Calculated properties

We ran HSE06 on C3N4 (P1, No. 1) and found that its computed min. direct gap is 2.95 eV.
We ran r²SCAN on OsWB4 (Pmma, No. 51) and found that its total magnetic moment per atom is 0.00 μ_B/atom.
When CuBaH3 (P63mc, No. 186) is calculated with r²SCAN, the mean atomic volume is 13.7 Å³/atom.
We ran r²SCAN on NaTlMnI4 (I-4) and found that its E_form is -0.92 eV/atom.
We ran PBE on thiogallate-type Al2CdS4 and found that its mean atomic volume is 23.3 Å³/atom. As measured, Al2CdS4 (I-4) has a volume of 22.82 Å³/atom (diffraction).
When MgO2H2 (Cmc21, No. 36) is calculated with r²SCAN+rVV10, the computed min. direct gap is 5.30 eV.
When CaC2 (Pa-3) is calculated with r²SCAN, the mean atomic volume is 16.5 Å³/atom. In experiments on CaC2 (P-1), the volume is 16.32 Å³/atom (diffraction).
We ran r²SCAN+rVV10 on Sb2Se2S (R-3m, No. 166) and found that its total magnetic moment per atom is 0.00 μ_B/atom.
When FeSbO4 (I41md, No. 109) (double counting: following, kelvin: 600) is calculated with PBEsol+DMFT at 600 K, paramagnetic, the E_g (DMFT, paramagnetic) is 1.9 eV, the largest long-lived local moment along one axis in paramagnetic DMFT is 4.7 μ_B and the largest instantaneous local magnetic moment along one axis from DMFT is 4.74 μ_B.
We ran r²SCAN+rVV10 on Sb3O2ClF4 (P-1, No. 2) and found that its ρ is 4.83 g/cc, its ΔE vs. competing phases is 16 meV/atom and its cohesive energy is 3.87 eV/atom.
When paramelaconite (Cu4O3) is calculated with r²SCAN, the site magnetic moment (max.) is 0.57 μ_B, the saturation magnetic polarisation J_s is 0.00 T and the E(lowest non-FM order) − E(FM) is -31 meV per magnetic atom. In experiments on it, the ordered moment is 0.46 μB (for Cu, on Cu²⁺, the only magnetic site, by neutron diffraction, on a natural single crystal).
When monoclinic SnCu2S3 is calculated with r²SCAN, the mean atomic volume is 20.0 Å³/atom. Experiment gives SnCu2S3 (Cc) a volume of 20.11 Å³/atom (diffraction).
We ran r²SCAN on Rh2SrSi2 (I4/mmm, No. 139) (nonmagnetic calculation) and found that its modulus of rigidity is 71 GPa and its Young's modulus (Y) is 170 GPa.
We ran derived from the RPA on formation and cohesion (on PBEsol's orbitals) on Cu3LiSi (P4/nmm, No. 129) and found that its RPA formation energy per Li atom is -0.74 eV.
We ran PBE on CuS (P6522, No. 179) and found that its ρ is 5.03 g/cc, its ΔE vs. competing phases is 130 meV/atom, its cohesive energy is 3.36 eV/atom and its total density of states (TDOS) at E_F is 0.49 per eV per atom. In the lab, CuS (P63/mmc) shows a cohesive energy of 670.2 kJ/mol (standard enthalpy of atomisation at 298 K). In the lab, CuS (covellite, P63/mmc) shows a density of 4.671 g/cm³ (synthetic material, specific gravity).
We ran r²SCAN on MnHF (Pmn21, No. 31) and found that its site magnetic moment (max.) is 3.84 μ_B, its saturation magnetic polarisation J_s is 0.00 T and its E(lowest non-FM order) − E(FM) is -119 meV per magnetic atom.
When NiNa2O2 (Immm, No. 71) is calculated with r²SCAN+rVV10, the total magnetic moment per atom is 0.00 μ_B/atom.
We ran PBEsol+DMFT at 600 K, paramagnetic on FeLiTeBr (P4/nmm, No. 129) (kelvin: 600) and found that its E_g (DMFT, paramagnetic) is 0.7 eV, its largest long-lived local moment along one axis in paramagnetic DMFT is 3.7 μ_B and its largest instantaneous local magnetic moment along one axis from DMFT is 3.73 μ_B.
We ran r²SCAN on U4ON3 (R-3m, No. 166) and found that its ρ is 14.23 g/cc, its cohesive energy is 6.67 eV/atom and its total density of states (TDOS) at E_F is 0.79 per eV per atom.
When In3Pd (Cmcm, No. 63) is calculated with r²SCAN, the total magnetic moment per atom is 0.00 μ_B/atom.
We ran r²SCAN on SnPbO3 (Imma, No. 74) and found that its ρ is 9.19 g/cc, its ΔE vs. competing phases is 65 meV/atom and its cohesive energy is 4.49 eV/atom. Experiment gives SnPbO3 (phase not stated) a density of 8.1 g/cm³.
When zinc-blende GaN (F-43m, No. 216) is calculated with AFQMC on cohesion (with the RPA's size correction), the AFQMC cohesive energy is 4.57 eV/atom and the correlation fraction of the cohesive energy (E_coh^corr/E_coh) is 46 %. In the lab, GaN (wurtzite, P63mc) shows a cohesive energy of 4.48 eV per atom.
When Hf2N2S (P-3m1, No. 164) is calculated with PBE, the total magnetic moment per atom is 0.00 μ_B/atom.
When Co2LiNa3O6 (P1, No. 1) is calculated with r²SCAN, the total magnetic moment per atom is 0.00 μ_B/atom.
We ran r²SCAN on InVMoO7 (P63) and found that its total magnetic moment per atom is 0.00 μ_B/atom.
When NbSbTe2 (P-3m1) is calculated with r²SCAN+rVV10 (remark: the magnetic order is undecided), the total magnetic moment per atom is 0.00 μ_B/atom.
When RhSrC2 (Amm2, No. 38) is calculated with r²SCAN, the mean atomic volume is 15.6 Å³/atom.
When 12R-Rb2LiFeF6 (R-3m) is calculated with r²SCAN+U, the E_form is -2.98 eV/atom.
We ran r²SCAN on V2RbSe2F (P4/mmm, No. 123) and found that its mean atomic volume is 21.9 Å³/atom.
We ran r²SCAN on La3B2N4 (Immm, No. 71) and found that its E_form is -1.51 eV/atom.
We ran r²SCAN+rVV10 on ReO3Br (Cm, No. 8) and found that its ρ is 5.67 g/cc, its ΔE vs. competing phases is 135 meV/atom and its cohesive energy is 4.89 eV/atom.
When MoZnCa2O6 (R3, No. 146) is calculated with r²SCAN, the mean atomic volume is 12.6 Å³/atom.